First-principles data

Within r2SCAN, Sc6Sn2B (space group Fm-3m) is found to have an on-site magnetic moment m_Sc of 0.18 μ_B, an on-site magnetic moment m_Sn of -0.04 μ_B and an on-site magnetic moment m_B of -0.12 μ_B.

NaLi2NpI6 (space group R3) was studied in r²SCAN+rVV10, where its on-site magnetic moment m_Np equals 3.84 μ_B.

Within r2SCAN, Ce3PdPt2Sn3 (space group P-62m) is found to have an on-site magnetic moment m_Ce of 0.98 μ_B.

Within r2SCAN, ScTaFe4 (space group F-43m) is found to have an on-site magnetic moment m_Sc of -0.46 μ_B, an on-site magnetic moment m_Ta of -0.86 μ_B and an on-site magnetic moment m_Fe of 2.45 μ_B. In experiments on ScTaFe4 (alloy, P63/mmc), the ordered moment is 0.38 μB (for Fe, 1.5 K, neutron powder diffraction).

CsRb2MoF6 (space group P2_1/c) was studied in r²SCAN+U, where its on-site magnetic moment m_Mo equals 1.76 μ_B.

SrEuMgWO6 (space group F-43m) was studied in r2SCAN, where its on-site magnetic moment m_Eu equals 6.76 μ_B and its on-site magnetic moment m_W equals 0.06 μ_B.

K4LiPa3Se8 (space group R-3m) was studied in r²SCAN+rVV10, where its on-site magnetic moment m_Pa equals 1.12 μ_B.

ScTiGe (space group I4/mmm) was studied in r2SCAN, where its on-site magnetic moment m_Sc equals 0.26 μ_B, its on-site magnetic moment m_Ti equals 0.91 μ_B and its on-site magnetic moment m_Ge equals -0.06 μ_B.

Within r2SCAN, Ti6PdGe (space group Pm-3) is found to have an on-site magnetic moment m_Ti of 0.06 μ_B.

RbLaVS4 (space group P-1) was studied in r²SCAN+rVV10, where its on-site magnetic moment m_V equals 0.83 μ_B.

V8Mn (space group I4/mmm) was studied in r2SCAN, where its on-site magnetic moment m_Mn equals -1.19 μ_B.

Within r2SCAN, Ti6FeSb2 (space group P-62m) is found to have an on-site magnetic moment m_Fe of 1.50 μ_B.

Within r2SCAN, Pu2Ir5B4 (space group Fmmm) is found to have an on-site magnetic moment m_Pu of 4.96 μ_B.

AgMnSe2 (space group P-3m1) was studied in r2SCAN, where its on-site magnetic moment m_Ag equals -0.04 μ_B, its on-site magnetic moment m_Mn equals 4.06 μ_B and its on-site magnetic moment m_Se equals -0.10 μ_B.

Within r2SCAN, Ni2TaAl (space group P6_3/mmc) is found to have an on-site magnetic moment m_Ni of 0.07 μ_B.

Within r2SCAN, TaFe4Ni (space group F-43m) is found to have an on-site magnetic moment m_Ta of -0.64 μ_B, an on-site magnetic moment m_Fe of 2.42 μ_B and an on-site magnetic moment m_Ni of 0.69 μ_B.

Li4CeP2 (space group R-3m) was studied in r2SCAN, where its on-site magnetic moment m_Ce equals 1.11 μ_B.

Within r2SCAN, Ba8In2Ga (space group C2/m) is found to have an on-site magnetic moment m_In of -0.08 μ_B and an on-site magnetic moment m_Ga of -0.31 μ_B.

Within r2SCAN, CrNi14Cu (space group P4/mmm) is found to have an on-site magnetic moment m_Cr of -2.62 μ_B.

Within r²SCAN+U, RbCeMgCl6 (space group P-31c) is found to have an on-site magnetic moment m_Ce of 0.99 μ_B.

Within r²SCAN+U, EuCmZrVO6 (space group Cm) is found to have an on-site magnetic moment m_Eu of 6.53 μ_B, a magnetic moment per Cm site of -6.35 μ_B and an on-site magnetic moment m_V of 1.65 μ_B.

Within r2SCAN, RhPd14In (space group Amm2) is found to have an on-site magnetic moment m_Rh of 1.04 μ_B.

Within r2SCAN, Ba5Cu2 (space group C2/c) is found to have an on-site magnetic moment m_Cu of 0.05 μ_B.

Within r2SCAN, Fe2NiPt6 (space group Fmmm) is found to have an on-site magnetic moment m_Fe of 3.45 μ_B and an on-site magnetic moment m_Ni of 0.97 μ_B.

K3Na2ZnF9 (space group P-3m1) was studied in r2SCAN, where its on-site magnetic moment m_Zn equals 0.34 μ_B.

Cu3Ni3Te8 (space group R-3m) was studied in r2SCAN, where its on-site magnetic moment m_Ni equals 0.41 μ_B.

Within r2SCAN, HfNb3S6 (space group P6_322) is found to have an on-site magnetic moment m_Hf of 0.27 μ_B.

YFeSb2 (space group P4/nmm) was studied in r2SCAN, where its on-site magnetic moment m_Fe equals 3.09 μ_B.

K2SrHgF8 (space group P2/m) was studied in r2SCAN, where its on-site magnetic moment m_Hg equals 0.52 μ_B.

TiNi9Zn2 (space group P4/mmm) was studied in r2SCAN, where its on-site magnetic moment m_Ti equals -0.16 μ_B.

Within r2SCAN, Mn2NiPd9 (space group P4/mmm) is found to have an on-site magnetic moment m_Mn of 4.18 μ_B and an on-site magnetic moment m_Ni of 1.07 μ_B.

Within r²SCAN+U, NiIrF6 (space group P-31c) is found to have an on-site magnetic moment m_Ni of 1.76 μ_B, an on-site magnetic moment m_Ir of 0.53 μ_B and an on-site magnetic moment m_F of 0.06 μ_B.